Formula  Symmetry  System  Theory  Remark  Volume per atom [A^3/atom]  experiment
CaCl2-type calcium bromide  Pnnm  -  r2SCAN  -  33.1  volume 32.74 Å³/atom (diffraction)
CuNbO3  R-3c  -  MACE-MPA-0 (machine-learned potential)  -  11.6  CuNbO3 (C2/m): volume 13.54 Å³/atom (diffraction)
YGaN₂  P3m1  -  PET-MAD-S 1.6 (machine-learned potential)  -  14.9  -
HfSSe  P63mc  -  LDA  -  21.8  -
molybdenum  -  -  EAM (force field)  -  15.6  volume 15.59 Å³/atom (diffraction)
Sr2ZrTiO6  Pmm2  -  rigid-ion Morse (force field)  doubtful  13.3  -
ordered Ta₀.₅Nb₀.₅C  Pmm2  -  PBEsol  -  11.3  -
InGaSb2  P3m1  -  PBEsol  -  31.6  -
ZrTiSiGe  Pm  -  LDA  -  16.2  -
ordered Ta₁.₅Nb₁.₅Sb  R3̄  2/2 superlattice  PBE  -  18.5  -
VMoN₂  P6̄m2  -  PBEsol  -  9.2  -
SrNaHg₂  Fm3̄m  -  PBE  -  29.7  -
CoNiAsP  P3̄m1  2/2 superlattice  PBE  -  13.2  -
VCrMo₂N₄  P3̄m1  1/1 superlattice  MACE-MPA-0 (machine-learned potential)  -  9.4  -
W2TiRuIr4  Pmm2  2 + 2 superlattice  PBEsol  -  14.5  -
Pt3SnPbTeS  R3m  1 + 1 superlattice  MACE-MPA-0 (machine-learned potential)  -  23.7  -
Ga₆P₅As  Cm  -  PBEsol  -  20.5  -
BaNi2AsP  Cmmm  1 + 1 superlattice  PBE  -  19.7  -
Ti₂TaNbMo₄  P2₁/m  2/2 superlattice  MACE-MPA-0 (machine-learned potential)  -  16.4  -
GeSiCSn  P3m1  -  PBEsol  -  18.3  -
NbAl5  P6322  -  PET-MAD-S 1.6 (machine-learned potential)  -  16.0  -
ScGaAl2O6  Cm  2 + 2 superlattice  MACE-MPA-0 (machine-learned potential)  doubtful: it relaxed to a cell whose proportions differ from the given one's by over 8%  10.8  -
RuPtNi₂Si₄  Pm  -  PBEsol  -  13.0  -
Y₄AlInN₆  Pmmm  1/1 superlattice  SevenNet-l3i5 (machine-learned potential)  -  13.6  -
YTaGe₂  Pmc2₁  -  r2SCAN  -  19.0  -
LiMgBi  P4/nmm  -  PBEsol  -  22.7  -
CoNiGe4  R-3m  -  LDA  -  14.3  -
CoPt  P4/nmm  4/4 superlattice  PET-OMat-S (machine-learned potential)  -  13.4  CoPt (P4/mmm): volume 13.34 Å³/atom (diffraction)
TiMoSiGe  P3m1  3/3 superlattice  r2SCAN  -  15.4  -
ordered In₀.₅Ga₀.₅N  Cm  -  PBE+D3  -  13.8  -
Mn₆AgZnCN  P4mm  1/1 superlattice  PET-OMat-S (machine-learned potential)  -  11.8  -
ordered Cd₀.₅Zn₀.₅Se  P4̄m2  -  PBE  -  26.5  -